LDA predicts that Sn2GeSi2CN8 in Pm (remark: doubtful: the cell and its end members may not have kept one structure) has a formation energy referenced to the Pm phases of Sn2GeSi3N8 and Sn2GeC3N8 of 0.115 meV/atom.

MACE-MPA-0+D3(BJ) (machine-learned potential) predicts that a substitutional silicon impurity at the gallium site (site 4 of 4) in ordered GaTe0.75S0.25 in P1 (1 of 16 replaced) has a substitutional energy of 0.74 eV.

r2SCAN predicts that a (100) slab of Fe2AlB2 MAB phase (film 4.3 angstroms in thickness) (remark: doubtful: it includes the strain energy of another functional's geometry) has a surface formation energy of 3.12 J m⁻².

PBEsol predicts that a substitutional niobium impurity at the titanium site (next to 6 N) in Ti4CN3 in Pm-3m (6.25% Nb-doped) has a density of electronic states g(E) within roughly 0.4 eV on either side of the Fermi level of 0.370 states/eV per atom.

r2SCAN gives LiInO2 in I4_1/amd a unit-cell parameter a of 4.335 angstrom and a c-axis length of 9.275 angstrom. When it is measured, a = 4.312, c = 9.342 Å (single crystal, diffraction).

PBEsol predicts that a (110) slab of bcc Fe (film 17.7 angstroms in thickness) has a net spin moment of 2.21 μB/atom.

r2SCAN predicts that a substitutional germanium impurity at the gallium site (site 4 of 4) in ordered GaP0.25As0.75 in R3m (-0.5% equibiaxial strain in (0001) ∥ cubic {111}, replacing 1 in every 16) has a calculated largest energy gap near the Fermi level of 0.458 eV and a calculated highest occupied to lowest unoccupied eigenvalue gap of 0.000 eV. Measurements on GaP0.25As0.75 (alloy, F-43m) find a band gap of 1.72 eV (film, photoluminescence).

HSE06@PBE gives a (11-20) slab of BeMgO2 in P3m1 (film 9.1 angstroms in thickness) a calculated electronic band gap of 5.09 eV.